Within PBEsol, a sheet of MoSe2 is found to have a length of lattice vector a of 3.267 Å, a mean nearest-neighbour (NN) spacing of 2.515 Å and a height difference Δz between the highest and lowest atoms of 3.329 Å.
Within PBEsol, K₂AuFeH₆ (space group P4/mmm) is found to have an electronic DOS in a window of about ±0.2 eV centered on the Fermi energy of 0.527 states/eV per atom, a spin polarization near the Fermi level of -80.86 % and a maximum spin magnetic moment on a single atom of 2.167 Bohr magnetons.
barium silicide (BaSi₂) (space group P6/mmm) was studied in PBE+D3(BJ), where its electronic DOS in a window of about ±0.2 eV centered on the Fermi energy equals 0.582 states/eV per atom, its avg. Fermi velocity vF equals 5.522 10⁵ m/s, its VRH shear modulus G equals 22.19 GPa, its Hill Young's modulus EH equals 58.71 GPa, its elastic modulus C11 equals 73.46 GPa and its elastic modulus C12 equals 58.10 GPa.
A two-dimensional (2D) nanosheet of TaSTe (biaxially strained in plane by +2%) was studied in PBE, where its mean nearest-neighbour (NN) spacing equals 2.603 Å, its height difference Δz between the highest and lowest atoms equals 3.272 Å, its shortest Ta–neighbor distance in the first coordination shell equals 2.491 Å and its d_max from Ta to its first coordination shell equals 2.491 Å.
Within PBEsol, MgZn5O6 (space group R3) (-2% biaxial strain in the (0001) plane) is found to have a length of lattice vector a of 5.503 Å, a cell parameter along the c axis of 15.94 Å, a crystallographic density Dx of 5.327 g/cc, a mean nearest-neighbour (NN) spacing of 1.957 Å, a shortest O–neighbor distance in the first coordination shell of 1.950 Å and a d_max from O to its first coordination shell of 1.974 Å.
Within EAM (force field), D022 titanium trialuminide (-0.8% strain applied along the [110] axis) (remark: doubtful: it relaxed to a cell whose proportions differ from the given one's by over 8%) is found to have a lowest Γ-point phonon frequency excluding acoustic modes (imaginary reported as negative) of 158.9 1/cm.
titanium(IV) oxide (TiO₂) (space group P6₂22) was studied in HSEsol, where its calculated smallest valence-to-conduction band gap at the same k-point equals 5.102 eV. Measurements on TiO2 (anatase, I41/amd) find a smallest direct gap of 3.5 eV.
Zn₄InGaO₇ (space group P6₃/mmc) (biaxially strained by +2.4% in the (0001) plane, cell otherwise fixed) was studied in PBE, where its total energy per atom referenced to zero strain equals 12.88 meV/atom and its mean biaxial stress (tension positive) equals 6.857 GPa.
lithium orthotellurate (Li₆TeO₆) (space group R3̄) (under biaxial strain of +3.6% in the (0001) plane) was studied in PBE, where its volume per atom equals 11 Å3/atom. Experimentally, unstrained Li6TeO6 (R-3) has a volume of 9.69 Å³/atom (diffraction).
Within PBE, indium mononitride (InN) is found to have a volume per atom of 16 Å3/atom. In experiments on it, the volume is 15.39 Å³/atom (diffraction).
B2 thallium monochloride was studied in PET-MAD-S 1.6 (machine-learned potential), where its bulk modulus B0 equals 26 GPa. As measured, TlCl (Pm-3m) has a bulk modulus of 23.6 GPa.
Zn₂HgS₃ (space group P3m1) was studied in MACE-MPA-0 (machine-learned potential), where its heat of formation equals -0.6 eV per atom.
Within MACE-MPA-0 (machine-learned potential), Hf₃VCN₃ (space group I4mm) is found to have a lowest Γ-point phonon frequency excluding acoustic modes (imaginary reported as negative) of 128.0 1/cm.
TaNi₂ (space group I4/mmm) (15 GPa) was studied in WC, where its volume per atom equals 12 Å3/atom. In experiments on TaNi2 (I4/mmm) at ambient pressure, the volume is 13.11 Å³/atom (diffraction).
Within WC, LiYNCl (space group R3m) is found to have a conduction-band effective mass of 0.69 m0.
A two-dimensional (2D) nanosheet of WMo₂S₄TeSe (biaxially strained in plane by -3%) was studied in PBEsol, where its mean nearest-neighbour (NN) spacing equals 2.420 Å, its height difference Δz between the highest and lowest atoms equals 3.783 Å, its shortest Mo–neighbor distance in the first coordination shell equals 2.360 Å and its d_max from Mo to its first coordination shell equals 2.694 Å.
Within revTPSS, rock-salt tin monophosphide is found to have a heat of formation of -0.1 eV per atom.
Within WC+SOC, TaVCo₆ (space group P6̄m2) (4 GPa) is found to have an electronic DOS in a window of about ±0.2 eV centered on the Fermi energy of 0.897 states/eV per atom.
Within PBE, cubic nickelous oxide is found to have an electronic DOS in a window of about ±0.2 eV centered on the Fermi energy of 0.559 states/eV per atom, an avg. Fermi velocity vF of 2.874 10⁵ m/s, a spin polarization near the Fermi level of 8.54 % and a maximum spin magnetic moment on a single atom of 1.453 Bohr magnetons. Experimentally, NiO (Fm-3m) has an ordered moment of 2 μB (for Ni, bulk).
beta-lithium orthophosphate was studied in LDA, where its calculated band gap equals 6.2 eV. In experiments on Li3PO4 (Pnma), the optical gap is 8.37 eV (single crystal, 78 K, optical absorption edge at K = 100 cm-1).
A two-dimensional (2D) nanosheet of ordered HfS₀.₅Se₁.₅ (biaxially strained in plane by +1.5%) was studied in PBEsol, where its CBM depth below vacuum equals 5.1 eV.
Cd₃HgS₃Se (space group P3m1) was studied in Stillinger-Weber (force field), where its volume per atom equals 26 Å3/atom.
Within PBEsol, GeSiN2O (space group Cm) (-1.5% biaxial strain in the (001) plane) is found to have a lowest Γ-point phonon frequency excluding acoustic modes (imaginary reported as negative) of 204.3 1/cm.
A sheet of WSe2 was studied in revPBE, where its calculated smallest valence-to-conduction band gap at the same k-point equals 1.490 eV.
Within PBE, MgZn3SSe2Te (space group Pm) is found to have a heat of formation of -0.7 eV per atom.
SbTe (space group Fm3̄m) was studied in PBEsol, where its crystallographic density Dx equals 6.825 g/cc, its mean nearest-neighbour (NN) spacing equals 3.119 Å, its length of lattice vector a equals 6.237 Å and its ⟨dNN⟩ (Sb site, 6-fold coordination) equals 3.119 Å.
A two-dimensional (2D) nanosheet of Sn₃V₂O₈ was studied in HSEsol, where its calculated smallest valence-to-conduction band gap at the same k-point equals 3.153 eV.
Within LDA, wurtzite ZnSe (space group P63mc) (+0.75% biaxial strain in the (0001) plane) is found to have a calculated smallest valence-to-conduction band gap at the same k-point of 1.122 eV. Experimentally, unstrained ZnSe (wurtzite, P63mc) has a band gap of 2.8 eV.
Within PBE+D3(BJ), TiPt₂SeTe₅ (space group P3m1) is found to have a heat of formation of -0.5 eV per atom.
Within PW91, W₃Mn₃B₄ (space group Amm2) is found to have an electronic DOS in a window of about ±0.2 eV centered on the Fermi energy of 0.486 states/eV per atom, a spin polarization near the Fermi level of 10.11 % and a maximum spin magnetic moment on a single atom of 2.229 Bohr magnetons.
CuGeSb₂S₅ (space group P3m1) (biaxially strained by +1% in the (0001) plane, cell otherwise fixed) was studied in rev-vdW-DF2, where its calculated band gap equals 0.0 eV.
Within r2SCAN, α-PbO2-type SnO2 (space group Pbcn) (at 6 GPa) is found to have a length of lattice vector a of 4.690 Å, a cell length b of 5.683 Å, a cell parameter along the c axis of 5.193 Å, a crystallographic density Dx of 7.233 g/cc, a mean nearest-neighbour (NN) spacing of 2.015 Å and a ⟨dNN⟩ (Sn site, 6-fold coordination) of 2.052 Å. In experiments on SnO2 (P42/mnm) at ambient pressure, the density is 7 g/cm³ (288 to 298 K). In experiments on SnO2 (Pbcn), a = 4.714, b = 5.727, c = 5.214 Å (powder, X-ray diffraction, on the paper's own axes).